DFT results

cubic CdTe (+1.5% shear, axes [110] and [001]) was studied in HSE06@PBE, where its calculated direct band gap equals 1.417 eV. In experiments on unstrained CdTe (F-43m), the band gap is 1.45 eV (298 K).
Within PBEsol, BaSrHf2O6 (Imm2) (lattice fixed to that of BaSrTi2O6) is found to have a calculated direct band gap of 4.053 eV.
Within PBEsol, KLiTe (P4/nmm) ((001)-plane biaxial strain: +3%) is found to have a calculated direct band gap of 2.422 eV.
TaVO5 (Pm) was studied in HSE06, where its calculated direct band gap equals 2.417 eV.
Within HSE06, BVO4 (I-4) (at 4 GPa) is found to have a calculated direct band gap of 4.625 eV.
Within GW (G0W0@PBEsol), 2H-MoTe2 (P63/mmc) is found to have a calculated direct band gap of 1.289 eV. In the lab, it shows a smallest direct gap of 1.06 eV (roughly, as the A exciton's energy, at an unstated temperature, by spectroscopic ellipsometry, on exfoliated multilayer flakes).
Within HSE06@PBE, SnGeSi14 (Amm2) is found to have a calculated direct band gap of 1.209 eV.
Cd2SSe (P-4m2) was studied in PBE0@PBE, where its calculated direct band gap equals 2.356 eV.
Within HSE06@PBE, Li3AgC2O6 (C2/m) (at 12 GPa) is found to have a calculated direct band gap of 4.172 eV.
Within HSE06@PBE, MgZnO2 (R3m) (-1.5% biaxial strain in the (0001) plane) is found to have a calculated direct band gap of 3.378 eV. Measurements on MgZnO2 (alloy, P63mc) find a band gap of 4.5 eV (film).
Within HSE06@PBE, 2H-WSSe (P63mc) ((0001)-plane biaxial strain: +2%) is found to have a calculated direct band gap of 1.859 eV. As measured, WSSe (alloy, P63/mmc) has an optical gap of 1.77 eV (1 layer, micro-photoluminescence peak).
Within r2SCAN, Cs2CdSe2O6 (R-3m) is found to have a calculated direct band gap of 4.820 eV.